Within GGA-PBEsol, FePd5 (R32) is found to have a mean atomic volume of 14 Å3/atom.

LaLiS₂ (R3̄m, rhombohedral) was studied in GGA-PBEsol, where its mean atomic volume equals 22 Å3/atom.

columbium carbide (Immm, orthorhombic) was studied in GGA-PBEsol (remark: doubtful: the cell isn't fully relaxed), where its mean atomic volume equals 11 Å3/atom. Experimentally, NbC (Fm-3m) has a volume of 11.16 Å³/atom (diffraction).

Within BEEF-vdW, SiP₄Se₇ (P3̄m1, trigonal) is found to have a mean atomic volume of 22 Å3/atom.

Within GGA-PBEsol, Ni₂YSb (P6₃/mmc, hexagonal) is found to have a density of states N(E) averaged over approximately EF ± 0.2 eV of 0.726 states/eV per atom.

Within HSE06+D3, ordered Bi₂Te₂Se₀.₅S₀.₅ (P2/m, monoclinic) ([010] axis strained by -2.25%, remaining dimensions unchanged) is found to have a mean nearest-neighbor separation of 3.005 Å, a minimum distance from Bi to its nearest neighbors of 2.987 Å and a longest Bi–X distance (X = first-shell neighbor) of 3.052 Å.

Al₂PdF₅ (P4/mmm, tetragonal) (in the PdTl₂F₅ lattice) was studied in r²SCAN, where its mean nearest-neighbor separation equals 2.239 Å and its mean distance between the aluminum site and the 10 closest atoms equals 2.993 Å.

Within LDA (VWN), Al₂Ni (Fm3̄m, cubic) is found to have a density of states N(E) averaged over approximately EF ± 0.2 eV of 0.430 states/eV per atom and an avg. Fermi velocity vF of 8.974 10⁵ m/s.

Al₃Te₂Se₂ (C2/m, monoclinic) (-0.75% (100) biaxial strain) was studied in PBEsol+D4, where its mean atomic volume equals 22 Å3/atom.

ordered Cs₀.₅Rb₀.₅KPtTe₂ (C2, monoclinic) (biaxially strained by +1% in the (010) plane, cell otherwise fixed) was studied in HSE06, where its calculated Eg equals 1.6 eV.

GaAl₃CoRuSc₃ (Pm, monoclinic) (ordered Pm structure with 67% unlike-atom pairs) was studied in SCAN+rVV10 (remark: doubtful: it includes the strain energy of another functional's geometry), where its total-energy difference E − E(ordered P6̄) equals 28.94 meV/atom.

ZrLi₃NaSe₂S₂ (Cmm2, orthorhombic) was studied in PET-MAD-S 1.6+D3(BJ) (machine-learned potential), where its GH equals 8.31 GPa, its VRH Young's modulus equals 22.27 GPa, its Poisson's ratio (Voigt–Reuss–Hill average) equals 0.341, its longitudinal wave velocity of the polycrystalline aggregate equals 3.630 km s⁻¹, its isotropic aggregate VS equals 1.786 km s⁻¹ and its ΘD (elastic) equals 203.3 K.

Fe3Co3Ni4 (P3m1) was studied in LDA, where its density of states N(E) averaged over approximately EF ± 0.2 eV equals 1.394 states/eV per atom, its spin polarisation near the Fermi level equals -23.51 % and its max. atomic spin moment ms equals 1.953 μ_B.

KAg3ZnC6N6 (P312) was studied in SevenNet-0 (machine-learned potential), where its GH equals 5.15 GPa, its VRH Young's modulus equals 14.49 GPa, its stiffness matrix element C11 equals 23.80 GPa, its stiffness matrix element C12 equals 16.86 GPa, its stiffness matrix element C13 equals 37.72 GPa and its stiffness matrix element C33 equals 104.7 GPa.

Nb₅TaC₆ (Amm2, orthorhombic) was studied in PET-OMat-S (machine-learned potential) (remark: without LO-TO splitting), where its highest Γ-point phonon frequency equals 620 cm⁻¹.

ordered CdS₀.₅Se₀.₂₅Te₀.₂₅ (P3m1, trigonal) ([0001] axis strained by -3%, remaining dimensions unchanged) was studied in MACE-MPA-0 (machine-learned potential), where its lowest zone-center optical phonon frequency (negative if imaginary) equals 24.66 cm⁻¹.

TiK₂PoO₆ (Fm3̄m, cubic) was studied in HSE06, where its calculated Eg^dir equals 1.562 eV.

ordered Hf₂TiSi₀.₅Ge₁.₅ (Amm2, orthorhombic) ([100] axis strained by +2.4%, remaining dimensions unchanged) was studied in r²SCAN, where its density of states N(E) averaged over approximately EF ± 0.2 eV equals 0.769 states/eV per atom, its strain energy per atom equals 7.412 meV/atom and its uniaxial stress (tension positive) equals 5.351 GPa.

AgFr₂Cl₆ (Fm3̄m, cubic) (under 6 GPa pressure) was studied in r²SCAN, where its density of states N(E) averaged over approximately EF ± 0.2 eV equals 0.313 states/eV per atom.

PtSn₂VS₈ (P2/m, monoclinic) ([100] axis strained by -3.6%, remaining dimensions unchanged) was studied in rev-vdW-DF2, where its mean nearest-neighbor separation equals 2.462 Å, its minimum distance from Sn to its nearest neighbors equals 2.525 Å and its longest Sn–X distance (X = first-shell neighbor) equals 2.558 Å.

CoPtO4 (I41md) (no spin) was studied in GGA-PBEsol, where its density of states N(E) averaged over approximately EF ± 0.4 eV equals 0.761 states/eV per atom and its total energy with respect to the ferromagnetically initialised solution equals 40.36 meV per Co atom.

Within MACE-MPA-0 (machine-learned potential), CaMgGa2Al (I-4m2) is found to have a GH of 28.92 GPa, a VRH Young's modulus of 72.48 GPa, a stiffness matrix element C11 of 79.99 GPa, a stiffness matrix element C12 of 30.99 GPa, a stiffness matrix element C13 of 31.80 GPa and a stiffness matrix element C33 of 92.29 GPa.

Sn₅Mg₃ (Pmmm, orthorhombic) was studied in GGA-PBEsol (remark: doubtful: it relaxed to a cell whose proportions differ from the given one's by over 8%), where its mean atomic volume equals 24 Å3/atom.

Within r²SCAN, Ga4Al3Sb2As5 (R3m) (remark: doubtful: the gap is so narrow that the bands may be inverted) is found to have a conduction-band effective mass of 0.08 mₑ.

Within Hartree-Fock, InYCl₆ (C2/c, monoclinic) is found to have a calculated Eg^dir of 12.50 eV.

IrMnMoGe (F4̄3m, cubic) was studied in OFR2 (remark: doubtful), where its formation enthalpy equals -0.2 eV per atom.

Within r²SCAN, BiCuTe (C2/c, monoclinic) is found to have a theoretical density of 8.332 g/cm^3, a mean nearest-neighbor separation of 2.621 Å, a cell parameter a of 12.01 Å, a b lattice parameter of 4.443 Å, a unit-cell parameter c of 12.78 Å and a cell angle beta (conventional cell) of 110.6 °.

Within r²SCAN, A15 AlMo₃ (Pm3̄n, cubic) (biaxially strained by +2.25% in the (111) plane, cell otherwise fixed) is found to have a mean nearest-neighbor separation of 2.583 Å, a minimum distance from Mo to its nearest neighbors of 2.512 Å and a longest Mo–X distance (X = first-shell neighbor) of 3.107 Å.

Ta2TiSi3C6 (P3m1) was studied in GGA-PBEsol, where its mean atomic volume equals 12 Å3/atom.

Mo₂TaS₃Se₃ (Cm, monoclinic) (+1.5% (001) biaxial strain) was studied in r²SCAN+D3(BJ), where its longest Ta–X distance (X = first-shell neighbor) equals 2.582 Å and its out-of-plane strain ε⊥ for the (001) orientation equals -0.480 %.

In₃VO₆ (R3, rhombohedral) (spin polarization neglected) was studied in HSE06, where its calculated Eg equals 0.0 eV.

NiW₅Nb₆ (Immm, orthorhombic) was studied in vdW-DF-cx, where its density of states N(E) averaged over approximately EF ± 0.4 eV equals 0.747 states/eV per atom.